{"compound": "In3Sc6PN2", "space_group": "C2/m", "method": "LDA", "density of states within about 0.4 eV of the Fermi energy [states/eV per atom]": 0.481}
{"compound": "Zr2O", "space_group": "P-3m1", "method": "SCAN", "remark": "doubtful: it includes the strain energy of another functional's geometry", "ΔEf [eV atom⁻¹]": -1.97}
{"compound": "TiTaRu4Al2", "space_group": "P4/mmm", "method": "PET-OMAD-S (machine-learned potential)", "C44 [GPa]": 108.5, "Poisson's ratio (Hill)": 0.276, "longitudinal wave velocity of the polycrystalline aggregate [km s⁻¹]": 6.032, "polycrystalline shear wave velocity [km s⁻¹]": 3.353, "Debye temperature (elastic) [K]": 461.6}
{"compound": "NaH3N3C3O3Cl", "space_group": "R3m", "system": "-1.5% (0001) biaxial strain", "method": "r²SCAN", "remark": "without LO-TO splitting", "highest phonon wavenumber at q = 0 (without LO–TO splitting) [1/cm]": 3282}
{"compound": "Hf2Ge", "space_group": "I4/mcm", "system": "-2% (001) biaxial strain", "method": "r²SCAN", "density of states within about 0.2 eV of the Fermi energy [states/eV per atom]": 0.385, "half-trace of the in-plane stress tensor (compression negative) [GPa]": -6.619}
{"compound": "WTa5N6", "space_group": "P-6", "method": "LDA", "density of states within about 0.4 eV of the Fermi energy [states/eV per atom]": 0.288}
{"compound": "ordered Ta0.5Nb0.5PtAu4", "space_group": "C2/m", "system": "lattice fixed to that of TaNbPt2Pd8", "method": "r²SCAN+SOC", "theoretical band-gap energy [eV]": 0.00}
{"compound": "Rh2MgSi", "space_group": "Fm-3m", "method": "PET-OMAD-S (machine-learned potential)", "arithmetic mean of the Voigt and Reuss shear moduli [GPa]": 81.44, "modulus of elasticity (Hill average) [GPa]": 213.9, "C11 [GPa]": 294.5, "C12 [GPa]": 138.9, "C44 [GPa]": 83.98, "Poisson's ratio (Hill)": 0.313}
{"compound": "PdK2H2", "space_group": "I4/mmm", "method": "HSE06", "crystal density [g/cc]": 2.921, "mean NN distance [Å]": 2.140, "a [Å]": 4.140, "unit cell dimension c [Å]": 12.38, "mean bond length between the K site and its 5 nearest neighbours [Å]": 2.903}
{"compound": "AlRu7", "space_group": "P-6m2", "method": "r²SCAN+SOC", "density of states within about 0.2 eV of the Fermi energy [states/eV per atom]": 0.760}
{"compound": "Al3AuAg2Zr3", "space_group": "P-62m", "system": "lattice fixed to that of Zr3Rh2AuAl3", "method": "GGA-PBEsol", "density of states within about 0.2 eV of the Fermi energy [states/eV per atom]": 0.556}
{"compound": "ordered Si0.5Sn0.5", "space_group": "R3m", "method": "r²SCAN", "lowest zone-center optical phonon frequency (negative if imaginary) [1/cm]": 33.56, "directionally averaged lattice thermal conductivity κL at 300 K [W/(m·K)]": 61.59, "κ_lat ⊥ c at 300 K [W/(m·K)]": 66.30, "lattice thermal conductivity parallel to c (300 K) [W/(m·K)]": 52.16, "average lattice thermal conductivity of the isotopically pure crystal at 300 K [W/(m·K)]": 77.38}
{"compound": "Sb2TlO4F", "space_group": "C2/m", "method": "SevenNet-0 (machine-learned potential)", "remark": "without LO-TO splitting", "highest phonon wavenumber at q = 0 (without LO–TO splitting) [1/cm]": 523}
{"compound": "NiCo2Si6", "space_group": "P-3m1", "method": "GGA-PBEsol", "room-temperature resistivity [μΩ cm]": 8.2}
{"compound": "PtSb2", "space_group": "Pnnm", "method": "r²SCAN", "mean atomic volume [A^3/atom]": 23.8, "experiment": "PtSb2 (Pa-3): volume 22.28 Å³/atom (diffraction)"}
{"compound": "ordered SnS0.2Se0.6Te0.2", "space_group": "R3m", "system": "uniaxial [0001] strain of +0.75%", "method": "r²SCAN", "theoretical band-gap energy [eV]": 0.28}
{"compound": "Sb2O2Se", "space_group": "P21/m", "method": "r²SCAN+D4", "remark": "doubtful", "hole effective mass (harmonic mean over directions) [m₀]": 0.930}
{"compound": "Ca3CuAl3Si2", "space_group": "P-62m", "method": "SCAN", "ΔEf [eV atom⁻¹]": -0.45}
{"compound": "anatase-type ZrO2", "space_group": "I41/amd", "method": "HSE06", "a [Å]": 4.002, "unit cell dimension c [Å]": 10.69, "crystal density [g/cc]": 4.782, "mean NN distance [Å]": 2.069, "minimum first-shell distance around O [Å]": 2.069, "longest O bond length in the first coordination shell [Å]": 2.146, "experiment": "ZrO2 (baddeleyite, P21/c): density 5.89 g/cm³ (specific gravity)"}
{"compound": "InPtZrLi", "space_group": "F-43m", "system": "+1% (001) biaxial strain", "method": "AM05", "mean atomic volume [A^3/atom]": 17.1}
{"compound": "PtV3Hf2", "space_group": "R-3m", "system": "uniaxial [0001] strain of +0.75%", "method": "PET-OMAD-S (machine-learned potential)", "mean atomic volume [A^3/atom]": 15.9}
{"compound": "GaN", "space_group": "R3m", "method": "r²SCAN+D4", "theoretical band-gap energy [eV]": 2.31, "experiment": "GaN (2H, P63mc): band gap 3.44 eV (direct)"}
{"compound": "Ca2CdSeO6", "space_group": "R-3", "method": "r²SCAN", "effective mass of electrons [m₀]": 0.48}
{"compound": "CdCu2GeSe2S2", "space_group": "P1", "method": "PBEsol+D3", "mean atomic volume [A^3/atom]": 20.5}